Calculated properties

crystal; space group; system; experimental value; method; remark; result
stannite copper zinc germanium sulfide; -; +3% uniaxial strain along [001]; -; DFT-PBEsol; -; atomic volume 18.4 Å³/atom
Ta3Cr2Mo4; P-3m1, No. 164; -; -; DFT (r2SCAN); doubtful: the reference from which the result counts may be unsound; formation enthalpy 0.07 eV per atom
Sr2PdLiAs2; P-6m2, No. 187; -; -; PET-MAD-S 1.6 (machine-learned potential); -; "G_Hill 28.15 GPa; VRH-averaged elastic modulus E 72.07 GPa; elastic modulus C11 102.0 GPa; elastic modulus C12 49.83 GPa; elastic modulus C13 31.62 GPa; elastic modulus C33 74.18 GPa"
scheelite-type calcium molybdate; -; at 2 GPa; CaMoO4 (I41/a) at ambient pressure: volume = 12.98 Å³/atom (diffraction); PET-OMat-S (machine-learned potential); -; atomic volume 13.1 Å³/atom